evGW0@PBEsol run on Cs2PdHgBr6 (space group I4/mmm, No. 139), -3% [100] uniaxial strain, lateral dimensions fixed finished: calculated bandgap = 2.35 eV
N12-SX run on SrPbNb4O12 (space group P2/m, No. 10), same cell size and shape as BaSrNb4O12 finished: calculated bandgap = 4.12 eV
HSE06 run on Ba3Y4O9 (space group R3, No. 146), +2.4% equibiaxial strain in (0001), other strain components zero finished: calculated bandgap = 4.74 eV [experimental value: unstrained Ba3Y4O9 (R3): band gap = 5.59 eV (powder, diffuse reflectance)]
mBEEF run on C16H4Cl4P4 (space group P-1), at 1.5 GPa finished: calculated bandgap = 0.00 eV
HSE06 run on KCdInCl6 (space group P312, No. 149), same cell size and shape as RbCdInCl6 finished: calculated bandgap = 5.02 eV
HSE06 run on Sn2SeTe (space group Pmn21), +2.4% uniaxial strain along [100] finished: calculated bandgap = 0.88 eV
OFR2 run on ScTiFe2C (space group P4/mmm), on the lattice of ScMnFe2C finished: calculated bandgap = 0.00 eV
WC run on InAl5As4Sb2 (space group P3m1, No. 156) finished: calculated bandgap = 0.00 eV
HSE06 run on Pb2Cd2S3Te (space group Amm2, No. 38) finished: calculated bandgap = 1.55 eV
PBEsol run on herzenbergite (SnS), (001) biaxial strain, ε = -0.8% (remark: doubtful: it relaxed to a cell whose proportions differ from the given one's by over 8%) finished: calculated bandgap = 0.51 eV [experimental value: unstrained SnS (alpha-SnS, orthorhombic Pnma): band gap = 1.05 eV]
HSE06 run on In4GaAs5 (space group I-4, No. 82) finished: calculated bandgap = 0.52 eV [experimental value: In0.8Ga0.2As (alloy, zinc blende, F-43m): band gap = 0.51 eV (film, 300 K, photoluminescence)]
LDA run on KLiCrO4 (space group I-4, No. 82), (001) biaxial strain, ε = +1% finished: calculated bandgap = 3.08 eV